Compound & Space group & System & Method & Remark & Result & experimental value \\
\hline
AlGaB2N4 & Cm, #8 & - & DFT-PBEsol & without LO-TO splitting & highest optical phonon frequency at Γ 1016 cm-1 & - \\
AgLiNa3Cl3Br2 & Imm2, #44 & - & DFT-PBEsol & - & shear modulus (VRH average) 13.48 GPa; Hill Young's modulus EH 35.06 GPa; largest normal-mode wavenumber at the simulation cell's Brillouin-zone center 243.8 cm-1; mixing enthalpy with respect to Immm Na4AgCl3Br2 and Immm Li4AgCl3Br2 8.731 meV atom⁻¹; Poisson's ratio (Hill) 0.300; polycrystalline longitudinal sound velocity 3.720 km/s & - \\
Nb3HfN4 & Imm2, #44 & - & PET-OMat-S (machine-learned potential) & - & shear modulus (VRH average) 159.7 GPa; Hill Young's modulus EH 408.1 GPa; Poisson's ratio (Hill) 0.278; polycrystalline longitudinal sound velocity 7.350 km/s; transverse sound velocity vt of the polycrystalline aggregate 4.079 km/s; Debye temperature derived from elastic moduli 606.4 K & - \\
wurtzite SiGe & P63mc & (10-10) surface, 13.6 Å film, hydrogen-capped & HSE06@PBE & - & theoretical energy gap 1.3 eV & Si0.5Ge0.5 (alloy, amorphous): optical gap 1.43 eV (film, hydrogenated a-Si,Ge:H, about 50 at.% Ge, magnetron sputtered, Tauc plot) \\
Zr2HfCN2 & P-3m1, #164 & (10-10) facet, 11.2 Å thick film & DFT-r2SCAN & - & E_vac − EF 3.6 eV & - \\
4H-SiC & P6_3mc, #186 & (10-10) facet, 5.4 Å slab, dangling bonds saturated with H & DFT-PBE & - & VBM depth below vacuum 5.1 eV & - \\
In3GaP4 & Amm2 & As substituting for P (next to 2 Ga and 2 In), under +2.25% of biaxial strain in the (001) plane, 1 in 16 & DFT (LDA) & doubtful: it includes the strain energy of another functional's geometry & ΔE_sub -0.1 eV & - \\
hcp Os & - & (10-10) facet, 7.1 Å thick film & DFT-PBEsol & - & γ_surf 3.8 J/m2 & - \\
WMoSi4 & Cmmm & (010) surface, 11.8 Å film & DFT-PBEsol & - & DOS within ~0.2 eV of EF 0.414 states/eV per atom & - \\
Sr2InAl7 & C2 & neutral H interstitial, 30-atom cell, from the pure elements & vdW-DF-C09 & doubtful: it includes the strain energy of another functional's geometry & E_form 0.2 eV & - \\
TiAsCl & P3m1, #156 & vanadium at the titanium position, -1% biaxial strain in the (0001) plane, 1/9 doping & PBE+D3(BJ) & - & lattice constant a 3.422 angstrom; length of lattice vector c 5.926 angstrom; mean dopant-site bond length (CN = 6) 2.478 angstrom; relative change in volume per atom 0.087 % & - \\
WMn & Cmmm & (010) surface, 12.8 Å film & PET-OMat-S (machine-learned potential) & - & γ_surf 2.8 J/m2 & - \\
CuSe & P4/nmm & neutral Se interstitial, 32-atom cell, Se-rich & PET-OMat-S (machine-learned potential) & doubtful: it includes the strain energy of another functional's geometry & E_form 1.4 eV & - \\
VCrBr6 & - & sheet & DFT-PBE & doubtful: it includes the strain energy of another functional's geometry & heat of formation -0.9 eV atom⁻¹ & - \\
WC-type WN & - & (11-20) facet, 4.3 Å thick film & PET-OMAD-S (machine-learned potential) & - & γ_surf 2.2 J/m2 & - \\
MoCrCN & P3m1, #156 & (11-20) facet, 7.0 Å thick film & DFT-PBE & doubtful & γ_surf 2.4 J/m2 & - \\
MnP-type PtSi & - & (1 0 0) facet, 11.3 Å thick film & RPBE & doubtful: it includes the strain energy of another functional's geometry & γ_surf 1.4 J/m2 & - \\
Cr2Ti3N5 & C2/m, #12 & - & DFT-PBE & - & volume per atom 9 Å³ per atom & - \\
GaInPAs & Pmm2, #25 & lead at the indium position, 1-in-8 doping, with -1% equibiaxial strain parallel to (001), a {001} plane of the underlying tetragonal lattice & DFT-PBEsol & doubtful: it includes the strain energy of another functional's geometry & ΔE_sub 1.5 eV & - \\
α-Li2O & - & - & PW91 & - & theoretical largest energy gap near the Fermi level 5.174 eV; theoretical E_gap (HOMO-LUMO) 5.174 eV & band gap 8.0 eV \\
hexagonal close-packed Ti & - & (0001) facet, 11.5 Å thick film & DFT-r2SCAN & - & γ_surf 2.2 J/m2 & Ti (P63/mmc): mean surface energy 1.7 J/m² \\
zinc blende ZnS & - & neutral zinc monovacancy, 32 atoms per supercell & PBE+D3(BJ) & doubtful: the moment doesn't fit the electron count, so bands are partly filled on this k-mesh & theoretical largest energy gap near the Fermi level 2.224 eV; theoretical E_gap (HOMO-LUMO) 0.000 eV & undoped ZnS (sphalerite, F-43m): band gap 3.67 eV \\
ε-SnAg3 & Pmmn, #59 & (1 0 0) facet, 9.5 Å thick film & AM05 & - & E_vac − EF 4.3 eV & - \\
Zr8S8Te5Se3 & - & 2D form & DFT-HSE06 & doubtful: the step to a band edge, which was taken from another method's bands, may not hold here & theoretical energy gap 0.0 eV & - \\
Co2NiSi6 & P-3m1, #164 & neutral cobalt monovacancy, 36 atoms per supercell & DFT-PBEsol & - & average nearest-neighbor outward relaxation at the defect site -0.057 angstrom; max. displacement of host atoms 0.167 angstrom & - \\
Ga5InP2As4 & P3m1, #156 & germanium at the gallium position (site 5 of 5), site fraction 1/15 & PBE+D3 & doubtful: it includes the strain energy of another functional's geometry & ΔE_sub 1.2 eV & - \\
CdI2-type PtO2 & - & 2D form, 4 ML & vdW-DF-C09 & - & VBM depth below vacuum 7.2 eV & - \\
Cs2WCl6 & - & (110) film, about 7 Å thick, with F for the outermost Cl & DFT-PBEsol & - & average nearest-neighbor distance 2.420 angstrom; thickness t measured between outermost atomic centres 5.503 angstrom; nearest-neighbour separation between a substitutional atom and the host film 1.935 angstrom & - \\
PdPtGe2 & Pmn2_1, #31 & (1 0 0) facet, 5.5 Å thick film & DFT-PBEsol & - & γ_surf 1.4 J/m2 & - \\
ferroselite (FeSe2) & - & - & HSEsol & - & theoretical lowest direct band-gap energy E_dir 2.172 eV & - \\
Ti4ZrN5 & I4/m, #87 & (0 0 1) facet, 8.6 Å thick film & DFT-r2SCAN & - & E_vac − EF 2.5 eV & - \\
GaAlAs2 & Cm & neutral As vacancy (site 2 of 6), 36-atom cell, from the pure elements & PBEsol+D3(BJ) & doubtful: it includes the strain energy of another functional's geometry & E_form 3.8 eV & - \\